Within r²SCAN+SOC, tetragonal Hg₂ZrSb in No. 119 (biaxially strained by -2.4% in the (001) plane) is found to have a DOS near EF (about ±0.2 eV) of 0.424 states/eV per atom and a ⟨vF⟩ of 4.988 10⁵ m/s.
Within SCAN+rVV10, rhombohedral ordered RhSbSe₀.₂₅S₀.₇₅ in No. 146 (biaxially strained by +3% in the (0001) plane) (remark: doubtful) is found to have an electron effective mass of 2.20 m₀.
tetragonal ZnNaSb in No. 129 (biaxially strained by +3% in the (001) plane, cell otherwise fixed) was studied in rSCAN, where its DOS near EF (about ±0.2 eV) equals 0.116 states/eV per atom.
rhombohedral TiV₄C₅ in No. 166 (biaxially strained by -1% in the (0001) plane) was studied in GGA-PBEsol, where its DOS near EF (about ±0.2 eV) equals 0.421 states/eV per atom, its energy difference ΔE with respect to the unstrained lattice equals 3.654 meV atom⁻¹ and its average of the two in-plane principal stresses (tension taken as positive) equals -6.770 GPa.
tetragonal Ni₂RuW in No. 139 was studied in PET-OMat-S (machine-learned potential), where its elastic tensor component C44 equals 152.9 GPa, its νH equals 0.302, its vL (polycrystal) equals 5.578 km s⁻¹, its transverse acoustic velocity vT in polycrystalline form equals 2.971 km s⁻¹ and its θD from the mean sound velocity equals 422.8 K.
Within HSEsol, hexagonal SnFe₃ in No. 194 (biaxially strained by +0.5% in the (101̄0) plane) (remark: doubtful) is found to have an atomic volume of 14 Å³/atom. In the lab, unstrained SnFe3 (P63/mmc) shows a volume of 13.98 Å³/atom (diffraction).
orthorhombic HfSr₂S₄ in No. 55 was studied in r²SCAN, where its lattice parameter a equals 7.340 Å, its lattice constant b equals 11.94 Å, its unit-cell parameter c equals 3.987 Å, its ρ equals 4.581 g/cm^3 and its average nearest-neighbour interatomic distance equals 2.656 Å.
Within PET-OMat-S (machine-learned potential), cubic VCsCl₆ in No. 216 is found to have an atomic volume of 36 Å³/atom.
Within rSCAN, Sc6RuTe2 in P-62m (-1.5% uniaxial strain along [1-100]) is found to have a calculated band gap of 0.0 eV.
Within r²SCAN, tetragonal Bi₂Sr₅OTe in No. 123 (pressurized to 3 GPa) is found to have an atomic volume of 31 Å³/atom.
rhombohedral HfSe₂ in No. 166 was studied in PET-OMat-S+D3(BJ) (machine-learned potential), where its arithmetic mean of the Voigt and Reuss shear moduli equals 13.29 GPa, its aggregate Young's modulus Y (VRH) equals 34.36 GPa, its elastic tensor component C11 equals 113.2 GPa, its elastic tensor component C12 equals 27.04 GPa, its elastic tensor component C13 equals 5.99 GPa and its elastic tensor component C33 equals 22.20 GPa.
BaPbI in R-3m was studied in rev-vdW-DF2, where its bulk modulus B0 equals 18 GPa.
Within r²SCAN, monoclinic AlScY₂O₆ in No. 12 is found to have an electron effective mass of 0.98 m₀.
Ir5CoAl4 in P4/mmm (at 20 GPa) was studied in OFR2, where its net magnetic moment μ equals 0.3 Bohr magnetons per atom.
Within HSE, Ba2MnSe4 in Fmmm (-3% uniaxial strain along [100]) (remark: not the ground state) is found to have a calculated band gap of 0.0 eV.
Hg2ZnSe2Te in I-4m2 was studied in GGA-PBEsol, where its elastic tensor component C44 equals 21.29 GPa, its νH equals 0.357, its vL (polycrystal) equals 3.158 km s⁻¹, its transverse acoustic velocity vT in polycrystalline form equals 1.490 km s⁻¹ and its θD from the mean sound velocity equals 163.7 K.
Within DD-r²SCANH, orthorhombic ordered MgS₀.₂₅Se₀.₅Te₀.₂₅ in No. 39 is found to have a median photon energy of the optical transitions of 7.644 eV.
Within SevenNet-0 (machine-learned potential), PbGeO4 in Cmmm is found to have an arithmetic mean of the Voigt and Reuss shear moduli of 61.04 GPa, an aggregate Young's modulus Y (VRH) of 160.2 GPa, a νH of 0.312, a vL (polycrystal) of 5.330 km s⁻¹, a transverse acoustic velocity vT in polycrystalline form of 2.785 km s⁻¹ and a θD from the mean sound velocity of 404.1 K.
Within r²SCAN, rhombohedral RuTiO₃ in No. 166 is found to have a ΔHf of -1.0 eV atom⁻¹.
orthorhombic Nb₅P in No. 65 was studied in GGA-PBEsol, where its atomic volume equals 16 Å³/atom.
Within GGA-PBEsol, trigonal Al₃Fe₂ in No. 164 (remark: not the ground state) is found to have an elastic tensor component C13 of 41.46 GPa, an elastic tensor component C33 of 279.7 GPa, an elastic tensor component C44 of 65.42 GPa, a maximum site-projected spin moment of 1.684 Bohr magnetons, a magnetocrystalline anisotropy K per atom (K > 0 for an easy axis) of 0.094 meV atom⁻¹ and a magnetocrystalline anisotropy energy density (positive for an easy axis) of 1.068 MJ/m³.
Within GGA-PBEsol, LiAuF2 in R-3m is found to have a harmonic mean of the directional hole effective masses of 0.549 m₀, an arithmetic mean of the Voigt and Reuss shear moduli of 22.88 GPa, an aggregate Young's modulus Y (VRH) of 61.81 GPa, an elastic tensor component C11 of 100.5 GPa and an elastic tensor component C12 of 38.54 GPa.
tetragonal ordered Hf₀.₇₅Zr₀.₂₅Cu in No. 123 was studied in WC, where its DOS near EF (about ±0.2 eV) equals 1.284 states/eV per atom and its spin polarization near EF equals 4.30 %.
Ba2Ag2Zn4GaPb in C2 (-2.4% uniaxial strain along [010], other dimensions held) was studied in PET-OMAD-S (machine-learned potential), where its energy difference ΔE with respect to the unstrained lattice equals 2.989 meV atom⁻¹ and its uniaxial stress σ (positive in tension) equals -1.773 GPa.
Within r²SCAN+SOC, tetragonal Pd₆Si in No. 123 (pressurized to 4 GPa) is found to have a DOS near EF (about ±0.2 eV) of 0.482 states/eV per atom.
trigonal MnLiTl₂H₆ in No. 164 (pressurized to 6 GPa) was studied in DFT-LDA, where its net magnetic moment μ equals 0.2 Bohr magnetons per atom.
AlMo₃C₂ MAX phase was studied in GGA-PBEsol, where its atomic volume equals 12 Å³/atom.
Zn2Pb4I11Br in Pm was studied in vdW-DF-C09, where its electron effective mass equals 0.33 m₀.
Within GGA-PBEsol, orthorhombic Sc₅As₄Se in No. 71 is found to have a DOS near EF (about ±0.2 eV) of 0.202 states/eV per atom.
NbPdSi in Imma was studied in GGA-PBEsol, where its DOS near EF (about ±0.2 eV) equals 0.555 states/eV per atom.
Within GGA-PBEsol, orthorhombic Au₂KPSe₄ in No. 23 is found to have a harmonic mean of the directional hole effective masses of 0.387 m₀.
orthorhombic OsB₂ was studied in r²SCAN, where its ρ equals 12.75 g/cm^3, its average nearest-neighbour interatomic distance equals 1.940 Å, its lattice parameter a equals 2.883 Å, its lattice constant b equals 4.694 Å, its unit-cell parameter c equals 4.079 Å and its avg. NN distance at the Os site (8 neighbors) equals 2.217 Å. In experiments on it, the density is 12.83 g/cm³ (orthorhombic, theoretical density from lattice) and a = 4.686, b = 2.873, c = 4.078 Å (orthorhombic OsB2 type, 300 K, Pmmn setting, powder XRD, on the paper's own axes).